First-principles data

Calculations on a free-standing 2D crystal of Pt₃Se₄Te₂ (two layers, turned 180°, Se over Te) with PBE+D3(BJ) (remark: doubtful) yield an average DOS within approximately ±0.2 eV of the Fermi level of 0.270 states/eV per atom. With PET-OMat-S (machine-learned potential), we obtain for AgInTe₂ (I-42d) a volume per atom of 35.1 A^3/atom. Experiment gives it a volume of 33.02 Å³/atom (diffraction). With PBE, we obtain for BaAgAs (P6₃/mmc) a K0 of 44 GPa. Calculations on Mo₂W₂SeTe₇ (Pm) (2 + 2 superlattice) with rev-vdW-DF2 yield a volume per atom of 24.8 A^3/atom. Calculations on In2PSb (P-4m2) with r²SCAN (remark: doubtful: the gap is so narrow that the bands may be crossed or inverted) yield a calculated energy band gap of 0.11 eV. With r²SCAN, we obtain for FeCoNi (Pmm2) (1 + 1 superlattice) a magnetic moment per atom of 1.76 μ_B/atom. In experiments on Fe0.333Co0.333Ni0.333 (alloy, Fm-3m), the saturation moment per atom is 1.702 μB (5 K, SQUID magnetometry). With PBEsol, we obtain for PbSnSSe (R3m) a volume per atom of 26.0 A^3/atom. Calculations on Mn₂Fe₂CoNi (P4mm) (1 + 1 superlattice) with PET-OMat-S (machine-learned potential) yield a volume per atom of 11.7 A^3/atom. Calculations on TaTiCo₄Al₂ (P4/mmm) (2 + 2 superlattice) with PBE (remark: doubtful) yield a highest spin moment of any atom of 0.481 Bohr magnetons. Calculations on MgCdHg4Se6 (C2) (1 + 1 superlattice) with MACE-MPA-0 (machine-learned potential) (remark: doubtful: it relaxed to a cell whose proportions differ from the given one's by over 8%) yield a G_VRH of 9.49 GPa and a Hill-averaged Young's modulus of 24.13 GPa. Calculations on In₂GaP₂Sb (P3m1) with PET-OMat-S (machine-learned potential) yield a G_VRH of 24.11 GPa, a Hill-averaged Young's modulus of 62.05 GPa, an elastic stiffness c11 of 77.52 GPa, an elastic stiffness c12 of 31.07 GPa, an elastic stiffness c13 of 29.05 GPa and an elastic stiffness c33 of 106.9 GPa. Calculations on a free-standing 2D crystal of SnS₂ (two layers, parallel, S over S) with PBE+D3(BJ) yield an IP of 6.75 eV. Calculations on MnCo₃ (Pm-3m) with RPBE (remark: doubtful) yield a volume per atom of 10.7 A^3/atom. Calculations on Al₃P₂As (Cm) with MS2 yield a mh* (harmonic average over directions) of 0.405 m_0. Calculations on ordered Sn₀.₂₅Si₀.₂₅Ge₀.₅ (P3m1) with PET-OMAD-S (machine-learned potential) yield a ΔHf of 0.08 eV per atom. With WC, we obtain for hcp Hf (P63/mmc) an average DOS within approximately ±0.4 eV of the Fermi level of 0.870 states/eV per atom.